* HfTi7Si8 (Pm), -3% biaxial strain in the (001) plane: DFT-PBEsol lattice constant a 4.856 Å, lattice constant b 7.063 Å, lattice constant c 6.714 Å, density 5.324 g/cm³, mean distance to the nearest neighbour 2.432 Å, shortest distance from Ti to its first shell of neighbours 2.490 Å
* AuRbO2 (Cmcm), (001) in-plane biaxial strain of +0.8%: DFT-PBEsol lattice constant a 4.764 Å, lattice constant b 12.19 Å, lattice constant c 6.017 Å, density 5.976 g/cm³, mean distance to the nearest neighbour 2.207 Å, shortest distance from Rb to its first shell of neighbours 2.806 Å; vs lab value: AuRbO2 (Cmcm): a = 4.56, b = 12.3, c = 5.96 Å (on the paper's own axes); unstrained AuRbO2 (KCuO2 type, Cmcm): density 6.2 g/cm³ (X-ray diffraction)
* ordered Hf0.4Zr0.6O2 (R-3m): DFT-PBEsol lattice constant a 3.570 Å, lattice constant c 43.72 Å, density 8.163 g/cm³, mean distance to the nearest neighbour 2.178 Å, shortest distance from O to its first shell of neighbours 2.165 Å, longest distance from O to its first shell of neighbours 2.206 Å
* ordered InTe0.5Se0.5 (Cm), (001) in-plane biaxial strain of -3.6%: PBE+D3(BJ) lattice constant a 20.90 Å, lattice constant b 4.034 Å, lattice constant c 9.065 Å, density 5.862 g/cm³, mean distance to the nearest neighbour 2.700 Å, shortest distance from In to its first shell of neighbours 2.643 Å
* BaSi2 (P6/mmm), +1% uniaxial strain parallel to [1-100]: DFT-PBEsol lattice constant a 4.127 Å, lattice constant c 5.005 Å, density 4.388 g/cm³, mean distance to the nearest neighbour 2.728 Å, shortest distance from Ba to its first shell of neighbours 3.440 Å, longest distance from Ba to its first shell of neighbours 3.467 Å; vs lab value: unstrained BaSi2 (P6/mmm): a = 4.39, c = 4.83 Å (diffraction); unstrained BaSi2 (orthorhombic BaSi2 type, Pnma): density 3.68 g/cm³
* Si6C5Ge (Cm), -0.8% uniaxial strain along [001]: DFT-PBEsol lattice constant a 14.22 Å, lattice constant b 3.124 Å, lattice constant c 6.438 Å, density 3.591 g/cm³, mean distance to the nearest neighbour 1.922 Å, shortest distance from C to its first shell of neighbours 1.874 Å
* ordered Sn0.5Si0.5O2 (P21/c), under an applied pressure of 2.5 GPa: DFT-PBEsol lattice constant a 5.249 Å, lattice constant b 4.536 Å, lattice constant c 5.261 Å, density 5.998 g/cm³, mean distance to the nearest neighbour 1.816 Å, shortest distance from Si to its first shell of neighbours 1.738 Å
* Pt2Sn2S4Te3Se, atomically thin sheet, +4.5% uniaxial strain along the shortest lattice vector: DFT-PBEsol lattice constant a 7.501 Å, lattice constant b 13.31 Å, mean distance to the nearest neighbour 2.525 Å, height between the outermost atoms 3.521 Å, shortest distance from Te to its first shell of neighbours 2.662 Å, longest distance from Te to its first shell of neighbours 2.921 Å